DFT results

CaMgSeS (Amm2) by GGA-PBEsol → heat of formation -1.64 eV atom⁻¹
silver zirconium phosphide (Ag2ZrP2) (P-3m1, no. 164) by r²SCAN → heat of formation -0.51 eV atom⁻¹
Mo-Ni compound MoNi5 (P4/mmm, no. 123) by r²SCAN → total magnetic moment per atom 0.50 μB per atom
scandium aluminum nitride (Sc2AlN3) (P-3m1, no. 164), -1.5% (0001) biaxial strain, out-of-plane dimension fixed by evGW0@PBEsol → theoretical Eg^dir 3.031 eV
CsIF2 (P63/mmc, no. 194) by DFT-LDA → heat of formation -2.17 eV atom⁻¹
BaNiCu (P-6m2) by PET-OMat-S (machine-learned potential) → volume 23.4 Å^3/atom
C40 VSi2 (P6422) by HSE → lowest optical phonon frequency at Γ (imaginary shown as negative) 167.0 cm^-1
hexagonal vanadium diboride, +3% uniaxial deformation along [0001], cell otherwise fixed by r²SCAN → electronic DOS in a window of about ±0.2 eV centered on the Fermi energy 0.419 states/eV per atom, ⟨vF⟩ 4.778 10⁵ m/s, total energy per atom referenced to zero strain 10.57 meV/atom, applied uniaxial stress (σ > 0 for tension) 14.23 GPa
Sr-Mg-Zn-Ga compound SrMg2Zn2Ga2 (R-3m, no. 166) by optB88-vdW → theoretical band gap 0.00 eV
strontium calcium gold antimonide (SrCa3Au4Sb4) (Fmm2, no. 42) by GGA-PBEsol → electronic DOS in a window of about ±0.4 eV centered on the Fermi energy 0.319 states/eV per atom, ω_max(Γ) of the simulation cell 189.3 cm^-1
Ta4SnC2As (P-6m2, no. 187) by GGA-PBEsol → lowest optical phonon frequency at Γ (imaginary shown as negative) 70.53 cm^-1, ρab (phonon-limited, 300 K) 18.58 μΩ·cm, c-axis electron-phonon resistivity at 300 K 46.05 μΩ·cm, electron-phonon coupling constant λ 0.519, 300 K electron mean free path 5.919 nm
rock-salt barium oxide (Fm-3m, no. 225), under 1 GPa pressure by PET-OMat-S (machine-learned potential) → volume 21.8 Å^3/atom
potassium peroxide (P-6m2, no. 187) by GGA-PBEsol → volume 18.1 Å^3/atom [measured: KO (Cmce): volume 19.10 Å³/atom (diffraction)]
ordered Al0.5In0.5Ni (P63/mmc, no. 194) by r²SCAN → electronic DOS in a window of about ±0.2 eV centered on the Fermi energy 0.424 states/eV per atom
Cr-Rh compound CrRh2 (P63/mmc, no. 194) by SG4 → theoretical band gap 0.00 eV
Cs2MoOBr5 (I4mm, no. 107), +3% (001) biaxial strain, out-of-plane dimension fixed by HSE → nearest-neighbor distance averaged over all atoms 2.684 Å, minimum first-shell coordination distance d_min of Cs 3.927 Å, longest center-to-vertex distance in the Cs coordination polyhedron 4.078 Å
Mg-Hf-Zr compound Mg3Hf4Zr2 (P-1, no. 2), under 4 GPa pressure by HISS → electronic DOS in a window of about ±0.2 eV centered on the Fermi energy 0.366 states/eV per atom
Li2InGaTe4 (I-4) by PET-OMat-S (machine-learned potential) → elastic constant C44 16.82 GPa, ω_max(Γ) of the simulation cell 306.8 cm^-1, ν (Hill average) 0.289, polycrystalline longitudinal sound velocity 3.002 km/s, speed of sound (shear waves, polycrystal) 1.634 km/s, θD from elastic constants 170.2 K
Ga2AlNP2 (I-4m2, no. 119), -3% strain applied along the [001] axis by r²SCAN → total energy per atom referenced to zero strain 5.247 meV/atom, applied uniaxial stress (σ > 0 for tension) -3.131 GPa
Ba2Ir2CuRhB4 (C222, no. 21) by r²SCAN → heat of formation -0.41 eV atom⁻¹
barium hafnium vanadium oxide (BaHfV2O8) (P-3m1, no. 164) by DFT-LDA → G_VRH 28.61 GPa, modulus of elasticity (Hill average) 76.61 GPa, elastic constant C11 139.6 GPa, elastic constant C12 76.80 GPa, elastic constant C13 44.90 GPa
SiC (P-6m2), -1% uniaxial strain along [0001] by GFN1-xTB (tight binding) → volume 15.8 Å^3/atom [measured: unstrained SiC (24-layer polytype, R3m): volume 10.37 Å³/atom (diffraction)]
In6N3PAs2 (P31m, no. 157), under 4 GPa pressure by GGA-PBEsol → volume 19.9 Å^3/atom
K2HgSiSe4 (I-42m, no. 121), -1.2% strain applied along the [001] axis by vdW-DF2 → total energy per atom referenced to zero strain 0.808 meV/atom, applied uniaxial stress (σ > 0 for tension) -0.695 GPa